Simulation summary

ordered Cd0.5Hg0.5S0.5Te0.5 in P3m1, +1% [0001] uniaxial strain, lateral dimensions fixed | PBEsol+D3 (remark: without LO-TO splitting) | maximum zone-center phonon frequency (no LO-TO splitting) 273 1/cm
Al2NP in R3m | PBEsol (remark: without LO-TO splitting) | maximum zone-center phonon frequency (no LO-TO splitting) 641 1/cm
ordered InP0.2As0.8 in R3m | PET-MAD-S 1.6 (machine-learned potential) (remark: without LO-TO splitting) | maximum zone-center phonon frequency (no LO-TO splitting) 312 1/cm
B1 PbTe, uniaxial strain ∥ [001]: +1.2% | PBEsol (remark: without LO-TO splitting) | maximum zone-center phonon frequency (no LO-TO splitting) 43 1/cm; vs experiment: unstrained PbTe (rocksalt, Fm-3m): highest zone-centre phonon = 31.46 cm⁻¹ (296 K, inelastic neutron scattering)
Li2MgGeO4 in C2/m | SevenNet-l3i5 (machine-learned potential) (remark: without LO-TO splitting) | maximum zone-center phonon frequency (no LO-TO splitting) 596 1/cm
WSTe in R3m, ε_biax = +1% in the (0001) plane | PET-OMat-S+D3(BJ) (machine-learned potential) (remark: without LO-TO splitting) | maximum zone-center phonon frequency (no LO-TO splitting) 393 1/cm
hcp Ru, ε_biax = -1.6% in the (10-10) plane | GFN1-xTB (tight binding) (remark: without LO-TO splitting) | maximum zone-center phonon frequency (no LO-TO splitting) 236 1/cm
RbZn2AsSe in I-4m2 | PET-OMAD-S+D3(BJ) (machine-learned potential) (remark: without LO-TO splitting) | maximum zone-center phonon frequency (no LO-TO splitting) 245 1/cm
Ti3CrW2N6 in P-6 | MACE-MPA-0 (machine-learned potential) (remark: without LO-TO splitting) | maximum zone-center phonon frequency (no LO-TO splitting) 541 1/cm
zinc-blende GaN in F-43m, uniaxial strain ∥ [001]: +1.6% | PBE (remark: without LO-TO splitting) | maximum zone-center phonon frequency (no LO-TO splitting) 512 1/cm; vs experiment: unstrained GaN (F-43m): highest zone-centre phonon = 552 cm⁻¹
SnS2, atomically thin sheet, both in-plane lattice constants changed by +3% | PET-OMat-S (machine-learned potential) (remark: without LO-TO splitting) | maximum zone-center phonon frequency (no LO-TO splitting) 324 1/cm
NbSe2, atomically thin sheet, both in-plane lattice constants changed by +1.5% | GFN1-xTB (tight binding) (remark: without LO-TO splitting) | maximum zone-center phonon frequency (no LO-TO splitting) 251 1/cm
SnSi5C6 in P3m1 | GFN1-xTB (tight binding) (remark: without LO-TO splitting) | maximum zone-center phonon frequency (no LO-TO splitting) 880 1/cm
SiGe in P-3m1, +1.5% biaxial strain in the (0001) plane | PBE (remark: without LO-TO splitting) | maximum zone-center phonon frequency (no LO-TO splitting) 449 1/cm; vs experiment: Si0.5Ge0.5 (diamond-type random alloy, Fd-3m): highest zone-centre phonon = 490 cm⁻¹ (film, 300 K, Raman scattering)
half-Heusler TaFeSb | LDA (remark: without LO-TO splitting) | maximum zone-center phonon frequency (no LO-TO splitting) 287 1/cm
ordered In0.25Al0.75As in P-4m2 | LDA (remark: without LO-TO splitting) | maximum zone-center phonon frequency (no LO-TO splitting) 382 1/cm
La2SSe2 in P-6m2, ε_biax = -1.2% in the (10-10) plane | PBE (remark: without LO-TO splitting) | maximum zone-center phonon frequency (no LO-TO splitting) 306 1/cm
TiPdTe2S2 in P2/m | PET-OMat-S (machine-learned potential) (remark: without LO-TO splitting) | maximum zone-center phonon frequency (no LO-TO splitting) 323 1/cm
ZrPtSi in F-43m, ε_biax = -0.5% in the (001) plane | PET-MAD-S 1.6+D3(BJ) (machine-learned potential) (remark: without LO-TO splitting) | maximum zone-center phonon frequency (no LO-TO splitting) 285 1/cm
TiPd3Al2 in P-3m1 | PET-OMat-S (machine-learned potential) (remark: without LO-TO splitting) | maximum zone-center phonon frequency (no LO-TO splitting) 258 1/cm
TiSiC2 in P63mc, ε_biax = +3% in the (0001) plane | LDA (remark: without LO-TO splitting) | maximum zone-center phonon frequency (no LO-TO splitting) 791 1/cm
InSc5N6 in P-6m2 | MACE-MPA-0 (machine-learned potential) (remark: without LO-TO splitting) | maximum zone-center phonon frequency (no LO-TO splitting) 620 1/cm
vacancy-ordered double perovskite Cs2PbCl6, at a pressure of 6 GPa | PBE (remark: without LO-TO splitting) | maximum zone-center phonon frequency (no LO-TO splitting) 291 1/cm
CuAu-ordered AgInSe2 in P-4m2, ε_biax = +3% in the (110) plane | PBEsol (remark: without LO-TO splitting) | maximum zone-center phonon frequency (no LO-TO splitting) 205 1/cm; vs experiment: unstrained AgInSe2 (I-42d): highest zone-centre phonon = 219 cm⁻¹ (single crystal, polarised far-infrared reflectivity at room temperature)
FeNi in Pm-3m, in the FePd lattice | PBEsol (remark: without LO-TO splitting) | maximum zone-center phonon frequency (no LO-TO splitting) 119 1/cm
Ca2BiNbO6 in I4/m | SevenNet-l3i5 (machine-learned potential) (remark: without LO-TO splitting) | maximum zone-center phonon frequency (no LO-TO splitting) 747 1/cm
AlC2N in P2221 | SevenNet-0 (machine-learned potential) (remark: without LO-TO splitting) | maximum zone-center phonon frequency (no LO-TO splitting) 911 1/cm
Al3P2As in I-4m2 | GFN1-xTB (tight binding) (remark: without LO-TO splitting) | maximum zone-center phonon frequency (no LO-TO splitting) 405 1/cm
NiAs-type NiTe in P63/mmc, uniaxial strain ∥ [0001]: -1% | PET-OMat-S (machine-learned potential) (remark: without LO-TO splitting) | maximum zone-center phonon frequency (no LO-TO splitting) 202 1/cm
CoCuAl in P3m1 | PET-OMat-S (machine-learned potential) (remark: without LO-TO splitting) | maximum zone-center phonon frequency (no LO-TO splitting) 317 1/cm
InSbSe2Te in R3m | PBEsol+D3 (remark: without LO-TO splitting) | maximum zone-center phonon frequency (no LO-TO splitting) 192 1/cm
LaBiFe2O6 in R3 | MACE-MPA-0 (machine-learned potential) (remark: without LO-TO splitting) | maximum zone-center phonon frequency (no LO-TO splitting) 539 1/cm